DFT results

* tetragonal SnCdPb₂S₄ [P4mm, no. 99], +1.5% equibiaxial strain in (001), other strain components zero: hybrid DFT (HSE06) calculated band gap 0.51 eV
* CsNaZn2P2 [P4mm]: mTASK calculated band gap 1.38 eV
* body-centered cubic elemental rubidium: vdW-DF density of states within about 0.2 eV of the Fermi level 0.775 states/eV per atom, mean Fermi velocity 8.030 10⁵ m/s, shear modulus (Hill average) 1.87 GPa, Young's modulus (Hill average) 5.12 GPa, elastic constant C11 7.51 GPa, elastic constant C12 6.17 GPa; vs expt.: shear modulus = 0.91 GPa (bcc), Young's modulus = 2.4 GPa (bcc, 298 K), C11 = 3.42 GPa (6 K), C12 = 2.5 GPa (cubic, single crystal, 170 K)
* tetragonal PdHf₄ [I4/mmm, no. 139]: vdW-DF2 density of states within about 0.2 eV of the Fermi level 1.072 states/eV per atom
* orthorhombic germanium(II) selenide [Pmma, no. 51], keeping the GeS lattice: rev-vdW-DF2 density of states within about 0.2 eV of the Fermi level 0.132 states/eV per atom
* trigonal Al₂Co₃Mn [P3̄m1, no. 164]: DFT (r2SCAN) magnetic moment 0.76 μB per atom
* tetragonal Au₈TaZr [P4/m, no. 83]: hybrid DFT (HSE06) (remark: doubtful: it includes the strain energy of another functional's geometry) formation energy -0.19 eV per atom
* NiPtSi4 [P21212]: DFT (r2SCAN) volume 14.8 Å³ per atom
* orthorhombic iron disilicide [Cmce, no. 64], under 4 GPa pressure: DFT (r2SCAN) volume 12.0 Å³ per atom; vs expt.: FeSi2 (Cmce) at ambient pressure: volume = 12.54 Å³/atom (diffraction)
* monoclinic Ag₂Sb₂MnSe₆ [C2/m, no. 12], keeping the Ag₂Sb₂MnS₆ lattice: LDA+SOC density of states within about 0.4 eV of the Fermi level 0.379 states/eV per atom, largest spin moment on one atom 3.449 μB, largest orbital moment on one atom, in size 0.037 μB
* tetragonal TaLaN₂O [P4mm, no. 99]: SevenNet-l3i5+D3(BJ) (machine-learned potential) formation energy -2.01 eV per atom
* monoclinic AlMo₄Ti [C2/m, no. 12], uniaxially strained by +1.5% along [001]: EAM (force field) volume 16.2 Å³ per atom
* tetragonal AgCaSe₂ [P4/mmm, no. 123]: SevenNet-l3i5 (machine-learned potential) formation energy -0.95 eV per atom
* Rh2ZnPtBi8 [I4/mmm]: PET-OMat-S (machine-learned potential) elastic constant C44 12.25 GPa, Poisson's ratio (Hill average) 0.370, longitudinal speed of sound in a polycrystal 2.841 km/s, transverse speed of sound in a polycrystal 1.289 km/s, elastic Debye temperature 144.7 K
* trigonal Sn₂Au₂YCa [P3̄m1, no. 164]: SOGGA formation energy -0.78 eV per atom
* rhombohedral AlCdSbSe [R3m, no. 160]: DFT (r2SCAN) bulk modulus 53 GPa